DFT results

DFT (PBEsol) gives CaMgO₄ [P2₁/c] a formation energy per atom of -1.86 eV per atom.
optB88-vdW predicts that the (100) surface of TaMoN [P4/nmm] (7.7 Å film) has an E_vac − EF of 4.26 eV.
PW91 predicts that LaSi₂TaO₈ [I-4m2] (remark: doubtful) has a direction-averaged hole mass mh (harmonic mean) of 1.305 m_e.
DFT (PBEsol) predicts that a neutral Y vacancy in YHfFe₄ [F-43m] (24-atom cell, from the pure elements) has a formation energy of 2.99 eV.
WC gives a neutral Nb vacancy (site 2 of 2) in HfNb₃O₈ [R-3m] (36-atom cell) (remark: doubtful: the average over energy may be far from the value at the Fermi level itself, and can even change the other way) a density of states N(E) averaged over approximately EF ± 0.4 eV of 0.416 states/eV per atom.
r2SCAN+D3(BJ)-ATM gives a neutral O vacancy (next to 1 Ge and 2 Sn) in SnGeO₄ [P2/c] (24-atom cell, from the pure elements) (remark: doubtful: it includes the strain energy of another functional's geometry) a formation energy of 4.61 eV.
DFT (PBE) predicts that the MoCr₂Ge₆(001) surface [C222] (20.0 Å film) (remark: doubtful) has a surface formation energy of 1.13 J/m^2.
DFT (r2SCAN) gives a neutral S vacancy in a sheet of tantalum disulfide (36-atom cell) (remark: doubtful) an E_vac − EF of 5.07 eV.
PBEsol+D3(BJ) gives germanium diselenide [Fdd2] (remark: doubtful: it includes the strain energy of another functional's geometry) a formation energy per atom of -0.16 eV per atom. When GeSe2 (phase not stated) is measured, the formation enthalpy is -93.2 kJ/mol (single crystal, 298.15 K, mean of two discrepant calorimetric methods, uncertainty 12 kJ/mol, fluorine combustion).
DFT (r2SCAN) gives Pt₆GeGaSi [P-6] a density of states N(E) averaged over approximately EF ± 0.4 eV of 0.344 states/eV per atom.
DFT (r2SCAN) gives the TiVC₂(110) surface [P4/mmm] (12.6 Å film) a density of states N(E) averaged over approximately EF ± 0.2 eV of 0.362 states/eV per atom.
DFT (r2SCAN) predicts that the (0001) surface of InGaO3 [R-3] (19.1 Å film) has a surface formation energy of 1.34 J/m^2.
DFT (PBEsol) gives a (110)-oriented film of gallium phosphide (about 8 Å thick, with N for the outermost P) a conduction band minimum below the vacuum level of 4.92 eV.
DFT (r2SCAN) predicts that skutterudite LaRu₄P₁₂ has a lattice parameter a of 8.084 Å. When it is measured, a = 8.061 Å (filled skutterudite, 300 K, synchrotron diffraction).
DFT (PBE) gives the L10 MnGa(101) surface [P4/mmm] (10.9 Å film) a density of states N(E) averaged over approximately EF ± 0.2 eV of 0.616 states/eV per atom, a spin polarization P close to the Fermi level of -29.47 % and a largest local magnetic moment (spin contribution) of 2.977 μ_B.
DFT (PBEsol) gives the fcc nickel(111) surface (10.0 Å film) a surface formation energy of 2.31 J/m^2. Experiment gives Ni (Fm-3m) a mean surface energy of 1.9 J/m² (at high temperature, weighted wire creep).
PBE0@PBE gives a two-dimensional structure of Zr₂SSe₃ [Cm] (1 layer) a computed smallest direct gap of 2.230 eV.
DFT (PBEsol) gives Ga₈GeAs₇ [Fmm2] (close pair) a d_min(Ge–Ge) of 3.888 Å.
revPBE gives RbAsO₃ [Pm-3m] a density of states N(E) averaged over approximately EF ± 0.4 eV of 0.406 states/eV per atom.
LDA (VWN) gives the Au₂Cu(0001) surface [P-3m1] (6.6 Å film) (remark: doubtful: it includes the strain energy of another functional's geometry) a surface formation energy of 0.97 J/m^2.
DFT (r2SCAN) predicts that InAl₃O₆ [R3] (remark: doubtful: it includes the strain energy of another functional's geometry) has a formation energy per atom of -2.93 eV per atom.
DFT (PBEsol) predicts that the MgZnO₂(11-20) surface [R3m] (8.1 Å film) has a surface formation energy of 1.24 J/m^2.
WC predicts that a (001)-oriented film of TiAu₂ (about 13 Å thick) has an E_vac − EF of 5.25 eV.
Stillinger-Weber (force field) predicts that Zn3HgS2Te2 [P3m1] has a single-crystal elastic constant C44 of 24.48 GPa and a highest zone-center phonon frequency of the computed cell of 409.8 cm^-1.